{"formula": "tetragonal WV2O6", "sg": "P42/mnm", "xc": "PBEsol", "V/N [Å³ per atom]": 10.2, "expt.": "volume = 10.55 Å³/atom (diffraction)"}
{"formula": "hexagonal Be3N2 (beryllium nitride)", "sg": "P63/mmc", "case": "(10-10)-oriented surface, 9.8 Å film", "xc": "PBEsol", "ionization energy [eV]": 5.08}
{"formula": "trigonal Ru2Rh", "sg": "P-3m1", "xc": "HSE06", "theoretical band gap [eV]": 0.00}
{"formula": "Cu4As", "sg": "I4/m", "case": "(110) surface, 8.2 Å film", "xc": "r2SCAN", "mean NN distance [Å]": 2.489, "slab thickness between the outermost nuclei [Å]": 6.846, "smallest interatomic separation [Å]": 2.451}
{"formula": "triclinic AgP2F12", "sg": "P-1", "xc": "HSE06+D3(BJ)", "remark": "doubtful: it includes the strain energy of another functional's geometry", "heat of formation [eV atom⁻¹]": -2.33}
{"formula": "rhombohedral Na2PdCl6 (sodium hexachloropalladate(IV))", "sg": "R-3", "case": "atomically thin sheet, 4 layers", "xc": "rVV10", "ionization energy [eV]": 7.80}
{"formula": "trigonal Ti6NiBi2", "sg": "P31m", "case": "neutral V_Ti (13-fold site), 27-atom cell, from the pure elements", "xc": "HSE06", "remark": "doubtful: it includes the strain energy of another functional's geometry", "defect formation enthalpy ΔHf [eV]": 1.83}
{"formula": "rhombohedral PbSnO3 (lead metastannate)", "sg": "R-3", "case": "Bi_Sn, 1 in 8", "xc": "r²SCAN+rVV10", "net μ_spin per cell [μ_B]": 1, "largest atomic spin magnetic moment [μ_B]": 0.157}
{"formula": "orthorhombic Hf3ZrO2", "sg": "Imma", "xc": "HSE06", "V/N [Å³ per atom]": 15.6}
{"formula": "(100)-oriented monoclinic TiAgIn surface", "sg": "C2/m", "case": "21.4 Å film", "xc": "HSE12", "remark": "doubtful", "vacuum work function [eV]": 4.07}
{"formula": "L12 PuPd3", "xc": "MACE-MPA-0 (machine-learned potential)", "V/N [Å³ per atom]": 17.9, "expt.": "volume = 16.94 Å³/atom (diffraction)"}
{"formula": "zinc-blende gallium phosphide", "case": "Se_Ga, 6.25% Se", "xc": "LDA", "net μ_spin per cell [μ_B]": 1, "largest atomic spin magnetic moment [μ_B]": 0.169}
{"formula": "(001)-oriented monoclinic FePt2Ni6 surface", "sg": "C2/m", "case": "14.4 Å film", "xc": "SevenNet-0 (machine-learned potential)", "surface energy σ [J/m²]": 1.60}
{"formula": "Cs2NaFeCl6", "sg": "I4/mmm", "case": "Br substituting for Cl, 1 in 18", "xc": "PET-OMat-S (machine-learned potential)", "substitution energy [eV]": 0.53}
{"formula": "tetragonal Cs2MoF5", "sg": "P4/mmm", "xc": "HSE06", "theoretical maximum gap around the Fermi energy [eV]": 3.963, "theoretical energy separation between the highest filled and lowest empty states [eV]": 3.963, "largest atomic spin magnetic moment [μ_B]": 2.582}
{"formula": "FeBiO4", "sg": "I41md", "xc": "PBEsol", "N(E) within ~0.4 eV of EF [states/eV per atom]": 0.218, "spin polarization ratio near the Fermi energy [%]": -33.32, "arithmetic mean of the Voigt and Reuss shear moduli [GPa]": 38.32, "Hill-averaged Young's modulus [GPa]": 103.0, "C11 [GPa]": 193.9, "C12 [GPa]": -2.45}
{"formula": "tetragonal Al4C2SSe", "sg": "I-4", "case": "Sb_Se, 1 in 8", "xc": "HSE06", "substitution energy [eV]": 3.87}
{"formula": "AuCu5", "case": "film with its surfaces parallel to the (10-10) planes, about 12 Å thick ({11-20} on the underlying hexagonal axes), with Ag for the outermost Cu", "xc": "HSE06", "N(E) within ~0.2 eV of EF [states/eV per atom]": 0.182}
{"formula": "(10-10)-oriented trigonal Pb5CdS6 surface", "sg": "P-3m1", "case": "10.7 Å film", "xc": "r2SCAN", "ionization energy [eV]": 5.03}
{"formula": "(010)-oriented orthorhombic Pd2Ni surface", "sg": "Immm", "case": "9.2 Å film", "xc": "PET-OMat-S (machine-learned potential)", "surface energy σ [J/m²]": 1.74}
{"formula": "tetragonal Na2MgSnSe4", "sg": "I-4", "xc": "HSE06", "theoretical direct band gap [eV]": 2.657, "mh* (harmonic average over directions) [m_0]": 0.623}
{"formula": "orthorhombic CuGa2AsSe2", "sg": "Cmc21", "xc": "r²SCAN+SOC", "mh* (harmonic average over directions) [m_0]": 1.445}
{"formula": "orthorhombic NbMoCo5Al", "sg": "Amm2", "xc": "r2SCAN", "lattice parameter a [Å]": 4.138, "unit-cell parameter b [Å]": 5.274, "c-axis lattice parameter [Å]": 8.755, "mass density [g/cm³]": 8.873, "mean NN distance [Å]": 2.455, "mean bond length at the Nb site for 12-fold coordination [Å]": 2.586}
{"formula": "monoclinic Cd5S2Se3", "sg": "C2", "case": "neutral S_Se (site 2 of 2), 40-atom cell", "xc": "LDA", "theoretical maximum gap around the Fermi energy [eV]": 0.491, "theoretical energy separation between the highest filled and lowest empty states [eV]": 0.491}
{"formula": "diamond cubic tin", "xc": "PBEsol+D3(BJ)", "N(E) within ~0.2 eV of EF [states/eV per atom]": 0.073}
{"formula": "monoclinic CdZn7S6Te2", "sg": "Cm", "xc": "LDA", "theoretical maximum gap around the Fermi energy [eV]": 0.582, "theoretical energy separation between the highest filled and lowest empty states [eV]": 0.582}
{"formula": "trigonal Cu2ZrAs2", "sg": "P-3m1", "xc": "HSE06", "theoretical band gap [eV]": 0.00}
{"formula": "monoclinic Mg2C3 (magnesium sesquicarbide)", "sg": "C2/m", "case": "Al_Mg, 1 in 24", "xc": "HSE06", "remark": "doubtful: it includes the strain energy of another functional's geometry", "substitution energy [eV]": 1.88}
{"formula": "Ag8Cu", "sg": "R-3", "case": "(0001) surface, 20.8 Å film", "xc": "PBEsol", "N(E) within ~0.2 eV of EF [states/eV per atom]": 0.283}
{"formula": "tetragonal AgHg2GaS4", "sg": "I-42m", "case": "Cu_Ag, 1 in 4", "xc": "r2SCAN", "substitution energy [eV]": -0.06}
{"formula": "Ti2Ni-type Hf2Pt", "xc": "PBEsol", "bulk modulus [GPa]": 157}
{"formula": "tetragonal Fe2CoPt", "sg": "I-4m2", "xc": "HSE06", "remark": "doubtful: it includes the strain energy of another functional's geometry", "heat of formation [eV atom⁻¹]": -0.24}